Simulation summary

gamma-molybdenum monocarbide(11-20) surface (space group P-6m2), 10.1 Å thick | PBEsol | work function: 4.31 eV [experiment: MoC (phase not stated): work function = 3.8 eV]
HfTiSi4 (space group Amm2), (010) surface, 5.4 Å film | PW91 | work function: 4.48 eV
VTiTaC₃(110) surface (space group I4mm), 4.3 Å thick | PBEsol | work function: 3.71 eV
Si3C (space group P3m1), (11-20) surface, 10.1 Å film | r2SCAN | work function: 4.65 eV
Nb₂CS₂ (space group R-3m), 2D sheet, 3 ML | vdW-DF-C09 | work function: 5.55 eV
MnRh, (110) film, about 8 Å thick, with Re for the outermost Mn | PBE | work function: 5.08 eV
TiNbRu₂, (110) thin film, ~9 Å thick, outermost Ru replaced by Pt | PBE | work function: 4.19 eV
Au₃CuSn₄(100) surface (space group C2/m), 5.4 Å thick | PBEsol+D3(BJ) | work function: 4.16 eV
ordered PbS₀.₅Se₀.₅(11-20) surface (space group R-3m), 6.4 Å thick | HSE06 (remark: doubtful: the step to a band edge, which was taken from another method's bands, may not hold here) | work function: 4.43 eV
Hf₂ZrC₃(10-10) surface (space group P-3m1), 8.5 Å thick | PBEsol | work function: 3.91 eV
LiAg₂Cd, (110) thin film, ~9 Å thick, outermost Cd replaced by Pb | PBE | work function: 3.85 eV
V₃B₂(100) surface (space group P4/mbm), 8.6 Å thick | LDA | work function: 4.47 eV
BaMg₂, (10-10) thin film, ~11 Å thick, outermost Mg replaced by Cd | PBEsol | work function: 2.39 eV
germanium(IV) selenide (space group P-3m1), 2D sheet, 1-layer | optB88-vdW (remark: doubtful) | work function: 5.96 eV
PtNiAl₂(100) surface (space group P2₁), 14.2 Å thick | PBEsol | work function: 4.54 eV
Al (space group Fm-3m), (110) surface, 8.5 Å film | rSCAN | work function: 3.99 eV [experiment: work function = 4.3 eV (fcc, (110) face, ultraviolet photoemission)]